| formula | symmetry | case | method | remark | result | experimental value |
|---|---|---|---|---|---|---|
| HgS | P63mc | +2% uniaxial strain along [11-20] | PBEsol+D3(BJ) | - | calculated band gap 0.0 eV | unstrained HgS (phase not stated): band gap = 2.0 eV (pigment vermilion) |
| Sn3GeO4 | No. 4 | - | DFT (LDA) | - | hole mass (harmonic mean over directions) 1.911 m_e | - |
| Ge2Au2Te5 | No. 164 | - | rev-vdW-DF2 | - | formation energy -0.1 eV/atom | - |
| Zn3HgCd2S6 | No. 156 | - | DFT (r2SCAN) | - | hole mass (harmonic mean over directions) 0.483 m_e | - |
| K4GeCS6 | No. 189 | - | DFT (r2SCAN) | - | volume 28 Å³/atom | - |
| TiGe2O6 | No. 5 | +3% uniaxial deformation along [001], cell otherwise fixed | DFT-PBEsol | - | mean distance to the nearest neighbour 1.755 Å; shortest distance from Ge to its first shell of neighbours 1.742 Å; longest distance from Ge to its first shell of neighbours 1.762 Å | - |
| TaZr3Si8 | No. 21 | - | PET-OMat-S (machine-learned potential) | - | shear modulus (Hill average) 96.53 GPa; Young's modulus (Hill average) 232.6 GPa; Poisson's ratio (Hill average) 0.205; longitudinal speed of sound in a polycrystal 6.683 km/s; transverse speed of sound in a polycrystal 4.072 km/s; elastic Debye temperature 529.8 K | - |
| Rh2YSi2 | No. 139 | at 6 GPa | DFT (r2SCAN) | - | change in volume -3.298 % | - |
| TiVO4 | P21/c | -2.4% uniaxial strain along [100] | DFT-PBEsol | - | magnetic moment 0.2 μB/atom | - |
| Mo2S3Se | - | 2D sheet | MS2 | doubtful | ionization potential 6.2 eV | - |
| Nb2SnPbO6 | No. 123 | +2.4% biaxial (100) strain at constant perpendicular cell length | DFT-PBEsol | - | mean distance to the nearest neighbour 2.208 Å; shortest distance from Sn to its first shell of neighbours 2.880 Å; longest distance from Sn to its first shell of neighbours 2.915 Å | - |
| GeSiO4 | Cmmm | +2.4% uniaxial strain along [100], other dimensions held | rigid-ion Morse (force field) | - | energy relative to the unstrained cell 6.811 meV/atom; uniaxial stress, positive in tension 9.828 GPa | - |
| Ru2NbTi | No. 51 | - | DFT-PBE | - | density of states within about 0.2 eV of the Fermi level 0.660 states/eV per atom | - |
| Ga4In2N3As3 | No. 156 | - | PET-OMat-S (machine-learned potential) | - | formation energy -0.1 eV/atom | - |
| Al2Ga2P3As | No. 38 | uniaxial [010] strain of +1.2% | PBEsol+D3 | - | calculated smallest direct gap 1.360 eV | - |
| PdLi2I6 | No. 139 | - | MACE-MPA-0 (machine-learned potential) | doubtful: it relaxed to a cell whose proportions differ from the given one's by over 8% | volume 36 Å³/atom | - |
| TiSe2O6 | No. 14 | - | SevenNet-l3i5 (machine-learned potential) | - | volume 15 Å³/atom | volume = 13.75 Å³/atom (diffraction) |
| tin monophosphide (SnP) | No. 107 | (001)-plane biaxial strain: -3% | WC | - | density of states within about 0.2 eV of the Fermi level 0.229 states/eV per atom; mean Fermi velocity 14.10 10⁵ m/s; energy relative to the unstrained cell 27.99 meV/atom; mean in-plane stress, positive in tension -7.160 GPa | - |
| Sn4AsF4Cl | No. 8 | - | vdW-DF2 | - | calculated smallest direct gap 0.739 eV | - |
| Co2PdIrGe4 | No. 6 | - | RPBE | doubtful: it includes the strain energy of another functional's geometry | formation energy -0.2 eV/atom | - |
| CsK3Cl4 | R-3m | - | DFT-PBE | - | electron effective mass 0.45 m_e | - |
| Sn2In3CuAg2 | No. 6 | - | SevenNet-0 (machine-learned potential) | doubtful: it relaxed to a cell whose proportions differ from the given one's by over 8% | formation energy 0.0 eV/atom | - |
| ScGe2SbSe5 | No. 156 | - | PBE0 | - | calculated smallest direct gap 1.638 eV | - |
| rock-salt scandium monophosphide | - | - | DFT-PBE | - | volume 19 Å³/atom | volume = 18.74 Å³/atom (diffraction) |
| Sc3BN4 | No. 6 | - | DFT-PBE | doubtful: it includes the strain energy of another functional's geometry | formation energy -1.3 eV/atom | - |
| In4PSb3 | No. 8 | - | DFT-PBEsol | - | lattice constant a 14.90 Å; lattice constant b 4.493 Å; lattice constant c 7.791 Å; density 5.531 g/cm³; mean distance to the nearest neighbour 2.685 Å; β of the conventional cell 100.1 ° | - |
| wurtzite gallium monophosphide | - | - | DFT (r2SCAN) | - | bulk modulus 90 GPa | GaP (F-43m): bulk modulus = 88.7 GPa |
| indium orthoarsenate (InAsO4) | No. 63 | - | rSCAN | - | hole mass (harmonic mean over directions) 1.642 m_e | - |
| HgCd3Se4 | No. 215 | - | optB86b-vdW | - | volume 29 Å³/atom | - |
| MoReS3Se | P3m1 | - | PBE+D3(BJ) | - | lattice constant a 3.174 Å; lattice constant c 24.35 Å; density 7.149 g/cm³; mean distance to the nearest neighbour 2.417 Å | - |
| InGa3O6 | Cm | +1.5% uniaxial strain along [010] | DFT-PBE | - | energy relative to the unstrained cell 1.723 meV/atom; uniaxial stress, positive in tension 3.226 GPa | - |
| ScTlK2Br6 | No. 225 | at 4 GPa | DFT-PBE | - | hole mass (harmonic mean over directions) 0.441 m_e | - |